Within PBE0@PBE, alpha-CsPbI3 (Pm-3m, cubic) is found to have a computed direct band gap of 2.461 eV.

Sc2GeSiO7 (Cm, monoclinic) was studied in LDA (remark: doubtful), where its reciprocal of the direction-averaged inverse hole effective mass equals 2.922 m₀.

Within PET-MAD-S 1.6 (machine-learned potential), Nb3WO8 (Immm) (at 20 GPa) is found to have a V/N of 10.8 Å^3/atom.

A sheet of ZrTiS2Se2 (+2% uniaxial strain in its plane, at right angles to a shortest lattice vector, other dimensions held) was studied in PET-OMat-S+D3(BJ) (machine-learned potential), where its elastic strain energy equals 3.131 meV atom⁻¹ and its in-plane uniaxial stress (+ tensile, − compressive) equals 1.338 N/m.

In experiments on PbWO4 (I41/a), the formation enthalpy is -1121 kJ/mol (298 K, Kubaschewski's thermochemical tables). Within GGA-PBEsol, tetragonal PbWO4 is found to have a heat of formation of -1.94 eV/atom.

Within GGA-PBE, intermetallic Ru7Ni3 (Amm2, orthorhombic) ((100) plane strained biaxially by +0.8%) is found to have a computed energy band gap of 0.00 eV.

Within LDA, intermetallic MnFePt2 (Pmmm, orthorhombic) is found to have an average DOS within approximately ±0.4 eV of the Fermi level of 0.739 states/eV per atom and a maximum spin magnetic moment on a single atom of 3.551 Bohr magnetons.

Within GGA-PBE, the lanthanum yttrium nitride LaY4N5 (R-3m, rhombohedral) is found to have a lattice parameter along the a axis of 3.520 Å, a c of 43.32 Å, a ρ_calc of 6.051 g/cm3 and a mean distance to the closest neighbouring atom of 2.482 Å.